Calculated properties

Calculations on Co3 Fe1 Mn1 Ni2 Pt1 (P2/m) (+2.4% biaxial strain in the (001) plane) with hybrid DFT (HSE06) yield a calculated band gap of 0.00 eV.

Calculations on S2 Sc3 Se2 (C2/m) with BEEF-vdW yield a calculated band gap of 0.00 eV.

With HISS, we obtain for lutetium boride (LuB12) (Fm-3m) a calculated band gap of 0.00 eV. When it is measured, the band gap is 0 eV (a metal, no gap).

Calculations on intermetallic Mg4LaIn3 (P4/mmm) with MS1 yield a calculated band gap of 0.00 eV.

Calculations on Cd1 Cu2 S2 Si1 Te2 (C2) with DFT-PBEsol yield a calculated band gap of 0.61 eV.

With sX-LDA, we obtain for C2H12F6N6Ti (C2/m) (at 4 GPa) a calculated band gap of 3.59 eV.

Calculations on intermetallic FeZn2Al3Ga3 (P-62m) with DFT (LDA) yield a calculated band gap of 0.00 eV.

Calculations on Cd2 Ge1 O4 (I-42d) with DFT (r2SCAN) yield a calculated band gap of 1.60 eV. As measured, Cd2 Ge1 O4 (Pnma) has a band gap of 3.15 eV (powder, photoelectrolysis spectra).

Calculations on Cu1 I1 O2 Sr2 (R-3m) with GW (G0W0@r2SCAN) yield a calculated band gap of 3.69 eV.

With DFT (r2SCAN), we obtain for S1 Se1 Sn3 Te1 (C2/m) (C2 order with 57% unlike pairs) a calculated band gap of 0.00 eV.

Calculations on C6HBr2N3O6 (C2) (at 3 GPa) with HLE17 yield a calculated band gap of 2.36 eV.

Calculations on zirconium indium telluride (Zr2InTe4) (P2/m) with DFT (r2SCAN) yield a calculated band gap of 0.00 eV.

With HSE06+D3, we obtain for Cl (Cmce) a calculated band gap of 4.40 eV.

Calculations on scandium indium gallium oxide (Sc2InGaO6) (R3) (R3 order with 33% unlike pairs) with B3LYP yield a calculated band gap of 5.00 eV.

Calculations on Cs4AuH3 (Fmmm) (Fmm2 order) with hybrid DFT (HSE06) yield a calculated band gap of 2.58 eV.

With hybrid DFT (HSE06), we obtain for Ce2 Cl5 O2 (Cmmm) a calculated band gap of 0.00 eV.